According to RPBE, hexagonal diamond Si in P63/mmc (+0.75% shear strain between [1-100] and [11-20]) has an energy relative to the unstrained cell of 0.241 meV/atom and a shear stress of 0.496 GPa.
According to GW (G₀W₀@PBEsol), BN in F$\bar{4}$3m (ε$_{biax}$ = -2% in the (111) plane) has a calculated smallest direct gap of 10.66 eV. When BN (hexagonal (layered), P63/mmc) is measured, the smallest direct gap is 6.42 eV (film, 300 K, photocurrent excitation spectroscopy).
According to PBEsol, face-centered cubic Ag (ε$_{biax}$ = -1.5% in the (001) plane) has a resistivity times mean free path, ρλ (in the basal plane) of 8.361 10⁻¹⁶ Ω m², a resistivity times mean free path, ρλ (along c) of 8.292 10⁻¹⁶ Ω m², an energy relative to the unstrained cell of 1.716 meV/atom and a mean in-plane stress, positive in tension of -1.694 GPa.
According to vdW-DF2, TaNi3 in I4/mmm (on the lattice of TaGa3) has a magnetic moment of 0.0 μB per atom.